Computed values

rhombohedral SnSi4O(AsO4)6 [R3] by r²SCAN → magnetic moment per atom 0.00 μ_B/atom
M'-YTaO4 [P2/c] by r²SCAN → density 7.52 g/cm3, decomposition energy (negative if stable) -65 meV per atom; vs experiment: YTaO4 (M' monoclinic, P2/c): density 7.55 g/cm³ (lightly doped phosphor)
TiMoB4 [Immm] by r²SCAN → formation enthalpy -0.74 eV atom⁻¹
Sr2HfSiO6 [Fm-3m] by HISS → HISS-predicted energy gap 6.89 eV, calculated excess of the smallest direct bandgap over the fundamental bandgap at the HISS level 0.00 eV
hexagonal LiSrPt [P63/mmc] by GGA-PBE → formation enthalpy -0.59 eV atom⁻¹
rhombohedral Rb3Cu3Sb2 [R-3m] by HSE → calculated smallest valence-to-conduction band separation at the same k-point 1.89 eV
Ba5NiPd3Cu [Cmc21], (010) surface, no spin by r²SCAN → γ_surf 0.27 J/m2
hexagonal YAuGe(10-12) surface [P63mc] by GGA-PBE → γ_surf 1.01 J/m2
monoclinic RhIr2Te5Se [Cm] by r²SCAN → density 9.51 g/cm3, decomposition energy (negative if stable) 29 meV per atom, energy of cohesion 4.10 eV atom⁻¹, D(EF) 0.25 per eV per atom
orthorhombic TlSn2O2Br [Cmcm] by HSE06+D3 → formation enthalpy -1.06 eV atom⁻¹
rhombohedral NaLa8H8S6(0001) surface [R3m] by r²SCAN → γ_surf 0.52 J/m2
orthorhombic Ce2CoGe [Pmmn] by r²SCAN → volume 22.5 Å3/atom
tetragonal Li2CaSiSe4 [I-42m] by r²SCAN → formation enthalpy -1.33 eV atom⁻¹
WS2:Nb (N_Nb = 10^18.5 cm⁻³, T_growth = 650 °C, anion share = 0.3) by VASP (PBEsol) (remark: an upper limit) → compensating charge density (log10 of the value in cm⁻³) 12
monoclinic Zn3Be2Te4Se [C2] by HSE → calculated smallest valence-to-conduction band separation at the same k-point 2.91 eV, density 5.36 g/cm3, decomposition energy (negative if stable) 48 meV per atom
tetragonal Pb2LaF7 [I4] by r²SCAN → volume 15.7 Å3/atom
GaSb:Zn (N_Zn = 10^19 cm⁻³, T_growth = 700 °C, anion share = 1) by VASP (PBEsol with hybrid band edges) (remark: in holes, at the solubility limit) → log₁₀(doping limit/cm⁻³) 20.49
orthorhombic BeSiAs2 [Pmc21] by the study of doping limits (r2SCAN, against HSE06's band edges) → p-type dopability limit above the valence band edge -0.54 eV, n-type doping limit below the CBM -0.01 eV
Li4SnSe4 [Pnma] by HSE → calculated smallest valence-to-conduction band separation at the same k-point 2.68 eV
tetragonal CaScGa [I4/mmm] by GGA-PBE → volume 26.4 Å3/atom
ThOSe [P4/nmm] by r²SCAN → volume 19.2 Å3/atom; vs experiment: volume 19.10 Å³/atom (diffraction)
InP on +0.5%-strained Ga3InAs4 (cation first, with Se–Zn pairs) by VASP (PBE) (remark: positive if it keeps its carrier in the second material) → VBO -0.254 eV, ΔEc 0.914 eV
tetragonal PbTeO3 [P41] by r²SCAN → magnetic moment per atom 0.00 μ_B/atom
monoclinic Li5Si2BO8 [Pc], V_Si^{×} center, Si-rich conditions by r²SCAN → defect formation enthalpy ΔHf 12.16 eV
tetragonal BaPd2Ge2(103) surface [I4/mmm] by r²SCAN → γ_surf 0.63 J/m2
tetragonal BaRh2B2 [I4/mmm] by GGA-PBE → density 6.86 g/cm3, decomposition energy (negative if stable) -43 meV per atom, energy of cohesion 5.66 eV atom⁻¹, D(EF) 0.23 per eV per atom
Ca2SiSe4 [Pnma] by an estimate of Eu²⁺'s light (r2SCAN+U ΔSCF and a learned potential's force constants) → predicted Stokes shift ΔS for Eu²⁺ 0.41 eV, estimated FWHM of the Eu²⁺ emission band at 300 K 248 meV
monoclinic CsPdTe [C2/m] by r2SCAN+rVV10 → formation enthalpy -0.68 eV atom⁻¹
20-µm-thick zinc-blende GaN drift layer with a doping concentration of 2×10¹⁵ cm⁻³ by Quantum ESPRESSO (PBE) → breakdown voltage 1440 V, decimal logarithm of the current density due to tunnelling at breakdown -6.30 A/cm², drift velocity of electrons at breakdown 1.38 10⁷ cm/s, hole-initiated impact ionisation threshold (Eth,h) 2.80 eV
rhombohedral CoAl3O6 [R-3] by r2SCAN+U → volume 8.5 Å3/atom
trigonal Cs3Li2Tl5O10 [P3m1] by r²SCAN → density 8.17 g/cm3, decomposition energy (negative if stable) 53 meV per atom, energy of cohesion 3.30 eV atom⁻¹
monoclinic Pd9P(110) surface [Cm] by r²SCAN → γ_surf 1.57 J/m2